Calculations on KSrAs (space group P4/nmm) with DFT (PBEsol) yield a volume of 37.2 Å³ per atom.
Calculations on C2F6Hg2O6S2 (space group P-1) (under an applied pressure of 1.5 GPa) with r2SCAN+D4 yield a volume of 13.3 Å³ per atom. Experiment gives C2F6Hg2O6S2 (P-1) at ambient pressure a volume of 15.53 Å³/atom (diffraction).
With r2SCAN meta-GGA, we obtain for Ag4Co3IrTe8 (space group R-3m) (-3% equibiaxial strain in (0001)) a volume of 24.5 Å³ per atom.
With DFT (PBEsol), we obtain for MnFe6 (space group C2/m) (remark: not the ground state; doubtful) a volume of 10.0 Å³ per atom.
With r2SCAN meta-GGA, we obtain for In6GaBi (space group P4/mmm) (+3% biaxial strain in the (100) plane) a volume of 26.5 Å³ per atom.
With MACE-MPA-0 (machine-learned potential), we obtain for AlB2-type HfB2 (+3% [1-100] uniaxial strain) a volume of 10.2 Å³ per atom. When unstrained HfB2 (P6/mmm) is measured, the volume is 9.90 Å³/atom (diffraction).
Calculations on La4Ni6Au2SiGe7 (space group I-42m) with SG4 yield a volume of 17.3 Å³ per atom.
With rev-vdW-DF2, we obtain for Pt3SSe5 (space group P31m) (+1.5% [11-20] uniaxial strain) a volume of 20.3 Å³ per atom.
Calculations on Co9Cu5 (space group Amm2) with MEAM (force field) yield a volume of 11.5 Å³ per atom.
With r2SCAN meta-GGA, we obtain for Sc4As3 (space group R-3m) (under an applied pressure of 4 GPa) a volume of 20.3 Å³ per atom.
Calculations on Rh3IrAl4 (space group P4/mmm) (under an applied pressure of 2.5 GPa) with PET-MAD-S 1.6 (machine-learned potential) yield a volume of 13.1 Å³ per atom.
With DFT (PBEsol), we obtain for CrRh4NiAl2 (space group P4/mmm) a volume of 12.9 Å³ per atom.
With HSE06 hybrid DFT, we obtain for LiNbO3-type ZnTiO3 (space group R3c) a volume of 10.3 Å³ per atom.
Calculations on Y2IrNi3 (space group R-3m) with PET-OMat-S (machine-learned potential) yield a volume of 16.0 Å³ per atom.
With DFT-LDA, we obtain for PdAuAl2 (space group P-3m1) a volume of 16.9 Å³ per atom.
Calculations on AlSb (space group P6_3/mmc) with r2SCAN meta-GGA yield a volume of 23.4 Å³ per atom. As measured, AlSb (F-43m) has a volume of 28.86 Å³/atom (diffraction).
With DFT (PBEsol), we obtain for Ti4NbN4 (space group I4/m) a volume of 10.5 Å³ per atom.
With DFT (PBEsol), we obtain for tetragonal BaZrS3 a volume of 24.2 Å³ per atom.
Calculations on Na2SnBrI3 (space group I4mm) (under an applied pressure of 6 GPa) with DFT (PBEsol) yield a volume of 32.6 Å³ per atom.
With DFT (PBEsol), we obtain for Ti3Mn2Pd (space group P4/mmm) a volume of 13.5 Å³ per atom.
Calculations on InGa3BAs5 (space group R3m) (under an applied pressure of 8 GPa) with DFT (PBEsol) yield a volume of 20.0 Å³ per atom.
Calculations on Ga5Al2P3Sb4 (space group R3m) with vdW-DF2 yield a volume of 28.0 Å³ per atom.
Calculations on BGa3Al3Sb7 (space group R3m) with r2SCAN meta-GGA yield a volume of 27.7 Å³ per atom.
With HSE06 hybrid DFT, we obtain for Li2CuTaSe2S2 (space group Fmm2) a volume of 22.3 Å³ per atom.
Calculations on Cs2NaInClF5 (space group I4mm) with r2SCAN meta-GGA yield a volume of 19.8 Å³ per atom.
With DFT (PBEsol), we obtain for Y3CoTe (space group P2_1/m) a volume of 24.8 Å³ per atom.
Calculations on Ga4N3P (space group Amm2) with PET-OMat-S (machine-learned potential) yield a volume of 13.9 Å³ per atom.
With HSE06 hybrid DFT, we obtain for double perovskite Ba2ZnWO6 a volume of 13.4 Å³ per atom. When it is measured, the volume is 13.37 Å³/atom (diffraction).
Calculations on RuNiCuAl (space group P4mm) with DFT (PBEsol) yield a volume of 12.2 Å³ per atom.
Calculations on Yb2FeH6 (space group Fm-3m) with r2SCAN meta-GGA yield a volume of 8.9 Å³ per atom.
With PET-MAD-S 1.6 (machine-learned potential), we obtain for In4BAs3Sb2 (space group Cm) a volume of 27.1 Å³ per atom.
With rev-vdW-DF2, we obtain for Mo3WO12 (space group Cm) (+3% equibiaxial strain in (001)) a volume of 13.0 Å³ per atom.